At the HSE06 hybrid DFT level, a (110) thin film of Zn4Ag3Pt (about 8 Å thick, with In for the outermost Ag) shows a calculated band gap of 0.00 eV.

According to r2SCAN meta-GGA, a (100)-oriented surface of CoCr5 (space group Cmmm, #65) (4.0 Å film) (remark: doubtful) has a calculated band gap of 0.00 eV.

According to HSE12, the (010) surface of La3Ni4Si2 (space group C2/m) (8.0 Å film) has a calculated band gap of 0.00 eV.

According to HSE06 hybrid DFT, Al5Cu2AgCo2 (space group Cm, #8) has a calculated band gap of 0.00 eV.

At the HISS level, MgHgO2 (space group C2/c) shows a calculated band gap of 3.97 eV.

According to GGA-PBEsol, CuAuS4 (space group P2/c, #13) has a calculated band gap of 0.00 eV.

At the r2SCAN meta-GGA level, BiSc8Sb3S4 (space group Fmm2, #42) shows a calculated band gap of 0.00 eV.

According to r2SCAN meta-GGA, Ni2UP2 (space group I4/mmm, #139) has a calculated band gap of 0.00 eV.

According to HSE06 hybrid DFT, GaZn5Ca6 (space group Cmmm, #65) has a calculated band gap of 0.00 eV.

At the HSE06 hybrid DFT level, a (001)-oriented surface of Bi2Te2Se (space group P21/m, #11) (11.9 Å film) shows a calculated band gap of 0.65 eV. As measured, bulk Bi2Te2Se (kawazulite, rhombohedral tetradymite-type, R-3m) has a band gap of 0.3 eV (single crystal, 295 K, infrared reflectance with Kramers-Kronig analysis).

According to HSE06 hybrid DFT, a (010)-oriented surface of TiNiLa2O6 (space group P21/c, #14) (11.1 Å film) has a calculated band gap of 4.00 eV.

According to GGA-PBEsol, Ba4AsSe2 (space group Cmcm) has a calculated band gap of 0.00 eV.

According to N12-SX, a (11-20) film of Ba2AuCu (about 9 Å thick, with Hg for the outermost Au) has a calculated band gap of 0.00 eV.

At the DFT-LDA level, a (100)-oriented surface of BiInAg (space group Immm, #71) (8.3 Å film) shows a calculated band gap of 0.00 eV.

According to HSE06 hybrid DFT, Ni3InAl2 (space group P4/mmm) has a calculated band gap of 0.00 eV.

According to sX-LDA, a (11-20)-oriented surface of AuSrP (space group P63/mmc, #194) (4.3 Å film) has a calculated band gap of 1.06 eV.